DFT results

Within LDA, Pb₄SnSe₅ (lead tin selenide) [I4/mmm, #139] (under biaxial strain of +0.8% in the (001) plane) is found to have a strain energy of 1.684 meV atom⁻¹ and an avg. in-plane stress (+ = tension) of 1.172 GPa.
Within PBE, a sheet of MoSe2 (on the lattice of MoS2) is found to have a VBM depth below vacuum of 5.15 eV.
Within PBE, Nb₂FeB₂ (niobium iron boride) [Pmc2₁, #26] is found to have an enthalpy of formation of -0.61 eV atom⁻¹.
Mg4PdZn [C2/m] (+0.5% uniaxial strain along [010]) was studied in SevenNet-l3i5 (machine-learned potential) (remark: doubtful: it relaxed to a cell whose proportions differ from the given one's by over 8%), where its strain energy equals 0.031 meV atom⁻¹ and its uniaxial stress (tension positive) equals 0.106 GPa.
Within PBE, A-site-ordered perovskite Co₂LaBaO₆ [P4/mmm, #123] (under +1.5% shear between [001] and [110]) is found to have a ⟨d_NN⟩ of 2.088 Å, a smallest first-neighbour distance of barium of 2.770 Å and a longest Ba bond length in the first coordination shell of 2.861 Å.
TiPtS4 [P2/m] (on the lattice of ZrPtS4) was studied in PBE+D3(BJ) (remark: doubtful: the gap is so narrow that the bands may be inverted), where its electron band mass equals 1.35 m_0.
Sc₂InY₂N₅ (scandium indium yttrium nitride) [Immm, #71] was studied in PBEsol, where its average volume per atom equals 12.8 Å³ per atom.
MgCd₃Se₃Te [P3m1, #156] was studied in PBEsol, where its enthalpy of formation equals -0.63 eV atom⁻¹.
Within PBE, Ba₂ScVN₄ (barium scandium vanadium nitride) [P4mm, #99] (under biaxial strain of -2.4% in the (100) plane) is found to have a near-Fermi-level density of states (DOS, window half-width ≈ 0.2 eV) of 0.155 states/eV per atom, a strain energy of 6.600 meV atom⁻¹ and an avg. in-plane stress (+ = tension) of -2.690 GPa.
GeSi₃C₃Sn [P3m1, #156] (under biaxial strain of +3% in the (0001) plane) was studied in PBEsol, where its average volume per atom equals 14.5 Å³ per atom.
Ga5InN6 [P4/mmm] (on the lattice of Sc5InN6) was studied in PBEsol, where its ⟨d_NN⟩ equals 2.129 Å and its mean bond length between the Ga site and its 6 nearest neighbours equals 2.234 Å.
Al₅Ga₃N₃As₅ [Cm, #8] (under biaxial strain of +1.5% in the (100) plane) was studied in PET-OMat-S (machine-learned potential), where its average volume per atom equals 19.4 Å³ per atom.
Within PET-OMat-S (machine-learned potential), TiWCN [P2/m, #10] (remark: without LO-TO splitting) is found to have a highest-frequency Γ mode without LO–TO splitting of 753 cm⁻¹.
Within PBEsol, NbCrN₂ (niobium chromium nitride) [P4/mmm, #123] (under uniaxial strain of +3% in the [100] direction) (remark: doubtful) is found to have a strain energy of 10.32 meV atom⁻¹.
alpha-Ti (-2.4% biaxial strain in (10-10), no Poisson relaxation) was studied in PBEsol, where its calculated electronic band gap equals 0.00 eV. When unstrained Ti (P63/mmc) is measured, the band gap is 0 eV (a metal, no gap).
Li2NbBiSe6 [R-3] (at 1.5 GPa) was studied in PBEsol, where its cell parameter a equals 6.230 Å, its lattice parameter c equals 19.10 Å, its mass per unit volume equals 6.126 g cm⁻³, its ⟨d_NN⟩ equals 2.589 Å, its smallest first-neighbour distance of niobium equals 2.553 Å and its longest Nb bond length in the first coordination shell equals 2.553 Å.
alpha-quartz GeO₂ [P3₂21, #154] was studied in PET-MAD-S 1.6 (machine-learned potential), where its average volume per atom equals 13.7 Å³ per atom. Experiment gives it a volume of 13.54 Å³/atom (298 K, diffraction).
Ga₂TeSe [P-6m2, #187] (uniaxial [1-100] strain of +1.6%, laterally clamped) was studied in PBE+D3(BJ), where its lowest zone-centre optic mode frequency (negative when imaginary) equals 19.30 cm⁻¹.
NbTa₃C₂N₂ [P3m1, #156] (under uniaxial strain of +2% in the [0001] direction) was studied in revPBE, where its near-Fermi-level density of states (DOS, window half-width ≈ 0.2 eV) equals 0.586 states/eV per atom.
Within r²SCAN, intermetallic TiTaWCo₉ [P3m1, #156] (under uniaxial strain of -1.2% in the [0001] direction) is found to have a cell parameter a of 5.058 Å, a lattice parameter c of 6.105 Å, a mass per unit volume of 11.58 g cm⁻³, a ⟨d_NN⟩ of 2.489 Å, a smallest first-neighbour distance of cobalt of 2.482 Å and a longest Co bond length in the first coordination shell of 2.550 Å.
wurtzite GaP [P6₃mc, #186] was studied in rev-vdW-DF2, where its calculated minimum direct energy gap equals 1.225 eV. As measured, GaP (wurtzite, P63mc) has a band gap of 2.13 eV (nanostructure, 4 K).
Within PET-MAD-S 1.6 (machine-learned potential), Cd₅Se₄Te [I-4m2, #119] is found to have a G_H of 15.55 GPa, a VRH Young's modulus of 41.85 GPa, an elastic tensor component C11 of 70.74 GPa, an elastic tensor component C12 of 26.63 GPa, an elastic tensor component C13 of 39.10 GPa and an elastic tensor component C33 of 56.18 GPa.
Within MACE-MPA-0 (machine-learned potential), SnSi₅C₆ [P3m1, #156] (under uniaxial strain of -2% in the [1-100] direction) is found to have a strain energy of 5.018 meV atom⁻¹ and a uniaxial stress (tension positive) of -6.974 GPa.
CuAu-ordered GaInP2 [P-4m2] (at 1.5 GPa) was studied in PBE, where its average volume per atom equals 23.0 Å³ per atom.